LiNi3H4 [Pm-3m] by PET-OMAD-S (machine-learned potential) => bulk modulus B_0 178 GPa
Ga3PN2 [I-4m2] by PBEsol => atomic volume 13.9 Å3/atom
AlAs, -3% axial strain in the [110] direction by PBEsol => bulk modulus B_0 77 GPa [expt.: unstrained AlAs (zincblende, F-43m): bulk modulus = 77 GPa]
cristobalite-like BPO4 by LDA (remark: doubtful) => harmonic mean of the directional hole effective masses 3.575 m_0
4H-ZnS by GLLB-SC => harmonic mean of the directional hole effective masses 0.449 m_0 [expt.: ZnS (phase not stated): hole mass = 0.58 m_e (300 K, zincblende and wurtzite not distinguished)]
CsCl-type IrAl, ε_biax = -1.5% in the (001) plane by PBEsol (remark: without LO-TO splitting) => highest phonon wavenumber at q = 0 (without LO–TO splitting) 302 cm^-1
OsSi [Pm-3m] by optB88-vdW => enthalpy of formation -0.10 eV per atom [expt.: OsSi (P213): formation enthalpy = -65.2 kJ/mol (298 K)]
CdTe by bond-order (force field) => atomic volume 34.1 Å3/atom [expt.: volume = 34.01 Å³/atom (diffraction)]
Na3As-type Na3Sb by PBEsol => enthalpy of formation -0.42 eV per atom [expt.: formation enthalpy = -227 kJ/mol, or -0.588 eV/atom (hexagonal, 298 K)]
TaZrC2 [I41/amd] by PBEsol => electronic density of states near the Fermi level (within about 0.2 eV) 0.274 states/eV per atom
rocksalt CaSe, +1.5% axial strain in the [001] direction by GLLB-SC => harmonic mean of the directional hole effective masses 0.481 m_0
Nb, ε_biax = -1.5% in the (001) plane by GFN1-xTB (tight binding) => E_strained − E_unstrained 2.846 meV/atom, direction-averaged in-plane stress σ_ip (positive for tension) -1.936 GPa
TaWN2 [Imm2] by PBEsol => enthalpy of formation -0.83 eV per atom
LaAgPb2 [P4/nmm] by PBEsol => atomic volume 26.7 Å3/atom
B2AsSb [P-4m2], ε_biax = +2% in the (100) plane by HSE06@PBE => theoretical band-gap energy 1.23 eV
cubic SrF2 [Fm-3m], ε_biax = +1.5% in the (110) plane by PBEsol => lowest zone-center optical phonon frequency (negative if imaginary) 196.9 cm^-1, mean phonon thermal conductivity κ_ph at a temperature of 300 K 6.743 W/mK, orientation-averaged phonon thermal conductivity at 300 K for isotopically pure material 6.751 W/mK [expt.: unstrained SrF2 (cubic, Fm-3m): thermal conductivity = 8.3 W/(m K) (single crystal, 300 K)]